Calculated properties

compound & space group & system & lab value & theory & volume [Å^3/atom] \\
\hline
CrMg$_{16}$Sr$_7$P$_{16}$ & C2/m & - & - & r2SCANh & 22.7 \\
FeLaTeO$_6$ & P-31c & - & - & r2SCAN+U & 13.6 \\
Zn$_{11}$Ni$_2$ & I-43m & - & volume = 13.65 Å³/atom (diffraction) & r²SCAN & 13.2 \\
RuIn$_8$Cd$_7$Cs$_8$F$_{48}$ & Cm & - & - & r²SCAN & 18.0 \\
Bi$_3$SbTe$_6$ & R-3m & - & - & r2SCAN+D4 & 34.9 \\
Rh$_3$Zr$_2$Hf & Cmcm & - & - & r2SCAN+rVV10 & 17.7 \\
Sn$_3$AuCa$_3$ & Imm2 & - & - & r²SCAN & 29.1 \\
ZnNi$_8$ & Immm & - & - & r2SCAN+rVV10 & 10.6 \\
Ru$_8$MnSr$_7$F$_{48}$ & P1 & - & - & r²SCAN & 13.0 \\
Ga$_2$Mo$_2$C & P6$_3$/mmc & - & - & r²SCAN & 14.5 \\
MnCo3Ge2 & P-3m1 & - & - & r²SCAN & 11.7 \\
CdCu$_2$GeSe$_2$S$_2$ & C2 & - & - & r²SCAN & 21.3 \\
Mn$_3$Cd$_2$O$_8$ & C2/m & - & volume = 11.22 Å³/atom (diffraction) & r2SCAN+U & 11.3 \\
Be$_{26}$HgSe$_{27}$ & F-43m & - & - & r²SCAN & 17.6 \\
Zr$_3$NaN$_4$ & Cmmm & - & - & r²SCAN & 12.2 \\
Mg8Cu16H & Cm & no spin & - & r²SCAN & 13.6 \\